First-principles data

We ran vdW-DF2 on the (100) surface of Si2CSn (space group Fmm2) (9.2 Å film) and found that its theoretical band gap is 0.7 eV.
When Fe13SnGe2 (space group P4/mmm) is calculated with DFT (PBEsol), the theoretical band gap is 0.0 eV.
We ran HSE03 on a (110) film of LaSb (about 15 Å thick) and found that its theoretical band gap is 0.0 eV.
We ran HISS on the Ca2CuFeO3S (100) surface (space group P4/nmm, no. 129) (9.4-Å-thick slab) (remark: doubtful: the run may have ended in a false, metastable or unconverged electronic or spin state) and found that its theoretical band gap is 0.0 eV.
When Mg4PdZn2 (space group R-3m, no. 166) is calculated with HISS, the theoretical band gap is 0.0 eV.
We ran HSE06 hybrid DFT on the CdAs2 (001) surface (space group P41212, no. 92) (15.5-Å-thick slab) and found that its theoretical band gap is 1.8 eV. Measurements on bulk CdAs2 (I4122) find a band gap of 1.0 eV (298 K).
We ran HSE06 hybrid DFT on the Sc6Au5Ag (010) surface (space group Cmmm, no. 65) (14.3-Å-thick slab) and found that its theoretical band gap is 0.0 eV.
We ran HISS+SOC on the LiSbS (010) surface (space group P21/m, no. 11) (19.6-Å-thick slab) and found that its theoretical band gap is 0.0 eV.
When the SrZnO2 (11-20) surface (space group R-3m, no. 166) (7.6-Å-thick slab) is calculated with HSE06 hybrid DFT, the theoretical band gap is 3.7 eV. When SrZnO2 (Pnma) is measured, the band gap is 3.95 eV (nanostructure, optical absorption edge).
We ran HSE06 hybrid DFT on the SrCu4Sn2 (101) surface (space group I4/mcm, no. 140) (14.0-Å-thick slab) and found that its theoretical band gap is 0.0 eV.
When Ag2SnS2Se (space group Cmc21, no. 36) is calculated with DFT (PBEsol) (remark: doubtful: the gap is so narrow that the bands may be crossed or inverted), the theoretical band gap is 0.0 eV.
We ran GLLB-SC on Sn3Ge3N8 (space group Imm2, no. 44) and found that its theoretical band gap is 1.5 eV.
We ran GW (G₀W₀@HSE06) on InGa4AlP4Sb2 (space group Cm, no. 8) and found that its theoretical band gap is 0.9 eV.
When the (010) surface of Pt2NiCuAl6 (space group Cm) (4.1 Å film) is calculated with HSE06 hybrid DFT, the theoretical band gap is 0.0 eV.
We ran HSE06 hybrid DFT on a (100)-cut slab of Ti2Al3 (~8 Å thick ({110} of the parent cubic lattice), outermost Al replaced by Mg) and found that its theoretical band gap is 0.0 eV.
We ran r2SCAN+SOC on the (10-10) surface of Sc3Ru3BP2 (space group P-62m) (16.9 Å film) and found that its theoretical band gap is 0.0 eV.